DFT results

Formula & Symmetry & Case & Theory & Remark & Calculated VBM–CBM gap [eV] & lab value \\
\hline
Al$_7$P$_4$Sb$_3$ & R3 & - & DD-r²SCANH & - & 2.1 & - \\
Na$_2$TiO$_3$ & Imm2 & - & LDA & - & 3.4 & - \\
Na$_3$Ba$_3$AsSb$_2$ & P-62m & - & RS-DDH & - & 1.3 & - \\
TiNb$_2$Si$_2$C$_5$ & P3m1 & - & HSEsol & - & 0.0 & - \\
L12 Pt3In & Pm-3m & - & LDA & - & 0.0 & band gap = 0 eV (Cu3Au type, a metal, no gap) \\
TiPdIn & Cmcm & on the lattice of HfPdIn & AM05 & - & 0.0 & - \\
CuGaSeTe & I212121 & - & vdW-DF3-opt2 & - & 0.0 & CuGaSeTe (I-42d): band gap = 1.5 eV (film, optical transmittance and reflectance) \\
CaTi2O4 & Cmcm & - & r2SCAN & - & 0.0 & - \\
BaSnO3 & R-3c & - & PBEsol & doubtful: the cell may not be fully relaxed & 0.9 & BaSnO3 (perovskite, Pm-3m): band gap = 3.1 eV \\
LiAg$_3$I$_4$ & I-42m & - & evGW0@r²SCAN & - & 3.6 & - \\
VS$_2$ (vanadium disulfide) & Pa-3 & - & PBEsol & - & 0.0 & - \\
Sc2ZnAl & P4/mmm & +3% biaxial strain in the (110) plane, other dimensions held & PBEsol & - & 0.0 & - \\
RbK2OCl & P4/mbm & - & HSE06 & - & 2.2 & - \\
Ge$_3$Se$_4$O$_2$ & P1 & -2.4% biaxial strain in the (010) plane & DD-r²SCANH & - & 2.6 & - \\
Hf2TiS2Se4 & P-3m1 & - & HSE12s & - & 0.6 & - \\
V2O5 & P-1 & - & HISS+SOC & - & 3.9 & V2O5 (Pmmn): band gap = 2.3 eV \\
CuRh2 & P-3m1 & on the lattice of IrRh2 & SCAN & - & 0.0 & - \\
SrZnO$_2$ (strontium zinc oxide) & P3$_1$21 & - & optB86b-vdW & - & 2.3 & SrZnO2 (Pnma): band gap = 3.95 eV (nanostructure, optical absorption edge) \\
AgInTe$_2$O$_8$ & C2/m & on the lattice of AgInSe2O8 & HSE03 & - & 1.5 & - \\
In$_5$N$_2$PSb$_2$ & Cm & - & r2SCAN & - & 0.0 & - \\
Ga2Al5As2Sb5 & R3m & -1.2% uniaxial strain along [0001] & HSE06 & - & 1.0 & - \\
Ba$_2$ScO$_3$ & Immm & +1.5% uniaxial strain along [001] & HISS & - & 0.0 & - \\
Al$_4$P$_3$As & I-42m & +2.4% uniaxial strain along [001] & r2SCAN & - & 1.7 & - \\
Cd$_2$Zn$_3$S$_4$Se & I-4m2 & on the lattice of Mg2Zn3S4Se & PBE0 & - & 3.1 & - \\